Computed values

Crystal, Symmetry, Case, Theory, Result, experiment
Fe₂HfO, "Cmmm, No. 65", spins parallel, PBEsol, lattice constant a 4.260 Å; lattice constant b 7.655 Å; lattice constant c 3.072 Å; density 10.15 g/cm³; mean distance to the nearest neighbour 2.092 Å, -
delafossite AgInO₂, "R-3m, No. 166", -, HSE06, lattice constant a 3.300 Å; lattice constant c 18.91 Å; density 7.115 g/cm³; mean distance to the nearest neighbour 2.108 Å; shortest distance from Ag to its first shell of neighbours 2.083 Å; longest distance from Ag to its first shell of neighbours 2.083 Å, "a = 3.277, c = 18.887 Å (3-layer polytype, powder XRD)"
Fe₃As₂O₈, "P-1, No. 2", -2% biaxial strain in the (001) plane, HSE06, lattice constant a 5.103 Å; lattice constant b 5.295 Å; lattice constant c 6.847 Å; density 4.531 g/cm³; mean distance to the nearest neighbour 1.746 Å; shortest distance from As to its first shell of neighbours 1.666 Å, -
Rb2TeSeS4, P1, -2.4% uniaxial strain along [001], HSE06, lattice constant a 6.398 Å; lattice constant b 6.277 Å; lattice constant c 7.179 Å; density 3.238 g/cm³; mean distance to the nearest neighbour 2.465 Å; shortest distance from Te to its first shell of neighbours 2.646 Å, -